Mo<sub>3</sub>W<sub>2</sub> in C2/m, (001) facet, 8.1 Å thick layer / DFT (PBEsol) / computed electronic band gap 0.00 eV
Co<sub>2</sub>Sb in P4/nmm / DFT (PBEsol) / c<sub>13</sub> 115.8 GPa / c<sub>33</sub> 272.0 GPa / c<sub>44</sub> 48.12 GPa / maximum atom-resolved spin moment 0.951 Bohr magnetons
CNNbTi in R3m, neutral N vacancy defect, 28-atom supercell, elemental reference states / MACE-MPA-0 (machine-learned potential) / formation enthalpy 1.96 eV
AuIn2Sb2 in P2/c / DFT (r2SCAN) / average DOS within approximately ±0.2 eV of the Fermi level 0.328 states/eV per atom
GaIn<sub>3</sub>O<sub>6</sub> in R32 / MACE-MPA-0 (machine-learned potential) / V/N 12.4 A^3/atom
CrN in P-6m2 / DFT (PBE) / V/N 8.1 A^3/atom [observed: CrN (Fm-3m): volume 8.92 Å³/atom (diffraction)]
L12 MnPt<sub>3</sub>, (111) facet, 6.7 Å thick layer / DFT (PBEsol) / average distance from each atom to its closest neighbor 2.711 Å / film thickness (nucleus to nucleus) 4.564 Å / shortest interatomic contact 2.692 Å
ReW<sub>4</sub> in R-3m, (0001) facet, 13.6 Å thick layer / DFT (r2SCAN) / average DOS within approximately ±0.2 eV of the Fermi level 0.508 states/eV per atom
rock-salt PbTe in Fm-3m, (001) surface, 9.7 Å film / WC (remark: doubtful: it includes the strain energy of another functional's geometry) / surface energy 0.28 J/m^2
In<sub>2</sub>Te<sub>3</sub> in R-3m / PBEsol+D3 / average DOS within approximately ±0.2 eV of the Fermi level 0.273 states/eV per atom
Hf<sub>2</sub>N<sub>5</sub>NbTi<sub>2</sub> in Cm / DFT (PBEsol) / cell parameter a 10.23 Å / lattice parameter b 3.092 Å / lattice constant c 7.597 Å
C<sub>3</sub>NTi<sub>4</sub> in R-3m, (11-20) facet, 6.0 Å thick layer / DFT (PBEsol) / average distance from each atom to its closest neighbor 1.996 Å / film thickness (nucleus to nucleus) 4.503 Å / shortest interatomic contact 1.968 Å
zinc blende CdTe in F-43m, (110) facet, 7.0 Å thick layer / RPBE / CBM depth below vacuum 3.65 eV [observed: CdTe (zinc blende, F-43m): electron affinity 4.3 eV]
Rb2LiRhCl6 in P-3m1 / PBE0@PBE / computed electronic band gap 4.11 eV
rock salt CV in Fm-3m, Ti substitutional on vanadium, on 1 of 16 sublattice sites / DFT (r2SCAN) / average DOS within approximately ±0.4 eV of the Fermi level 0.532 states/eV per atom
S<sub>3</sub>Se<sub>5</sub>Sn<sub>4</sub> in Pm, P substitutional on S (site 1 of 3), on 1 of 6 sublattice sites / r2SCAN+D3(BJ) / cell parameter a 5.900 Å / lattice parameter b 3.804 Å / lattice constant c 13.11 Å / average distance from the dopant site to its 3 nearest neighbors 2.605 Å / atomic volume change ΔΩ/Ω<sub>0</sub> -2.549 %
PtSiZr in Pnma, (010) facet, 5.9 Å thick layer / SevenNet-l3i5 (machine-learned potential) / surface energy 1.78 J/m^2
Mg<sub>5</sub>O<sub>6</sub>Zn in C2/m, (100) facet, 12.7 Å thick layer / RPBE / CBM depth below vacuum 1.16 eV
chalcopyrite As<sub>2</sub>SnZn, (110) facet, 10.3 Å thick layer / optB88-vdW / surface energy 0.69 J/m^2
Cd<sub>3</sub>S<sub>2</sub>Se in P-3m1, (11-20) facet, 7.7 Å thick layer / DFT (r2SCAN) / CBM depth below vacuum 4.74 eV
AuLa<sub>2</sub>Pt<sub>3</sub>Sn<sub>4</sub> in Amm2 / DFT (PBEsol) / formation energy -0.78 eV atom⁻¹
LaSi<sub>2</sub>Ti in Pmn2<sub>1</sub>, (100) facet, 9.3 Å thick layer / DFT-LDA / computed electronic band gap 0.00 eV
Cl<sub>6</sub>Cs<sub>2</sub>GaNa in R-3m / DFT (PBEsol) / theoretical density 3.422 g/cc / average distance from each atom to its closest neighbor 2.660 Å / cell parameter a 7.238 Å / lattice constant c 36.66 Å / average distance from Na to its 6 nearest neighbors 2.704 Å
HfSnO4, (010) film, about 7 Å thick ({100} on the underlying tetragonal axes), with Se for the outermost O / HSE06@PBE / computed electronic band gap 1.42 eV
GaBAsSb in R3m, (11-20) surface, 5.8 Å film / DFT (PBEsol) / average distance from each atom to its closest neighbor 2.197 Å / film thickness (nucleus to nucleus) 4.486 Å / shortest interatomic contact 2.015 Å
MoSn<sub>6</sub>W<sub>2</sub> in C222 / DFT-LDA / average distance from W to its 10 nearest neighbors 2.927 Å
IMgPZn in P3m1 / DFT (PBEsol) / formation energy -0.45 eV atom⁻¹
NiAs-type BiNi / DFT-LDA / average DOS within approximately ±0.2 eV of the Fermi level 0.643 states/eV per atom / ⟨v<sub>F</sub>⟩ 6.165 10⁵ m/s
LaNb<sub>2</sub>O<sub>14</sub>Y<sub>5</sub> in C2/m / WC (remark: doubtful) / CBM effective mass 1.74 m₀
SiC in R-3m, (11-20) surface, 9.2 Å film / DFT-LDA / surface energy 2.76 J/m^2 [observed: SiC (phase not stated): mean surface energy 2.8 J/m² (ceramic)]
Zr3SnO8 in R-3 / r2SCAN+rVV10 / V/N 11.5 A^3/atom
MgZn3O4 in Pm, neutral Zn-on-Mg antisite, 32-atom cell, from the pure elements / DFT (PBE) (remark: doubtful: it includes the strain energy of another functional's geometry) / formation enthalpy 2.15 eV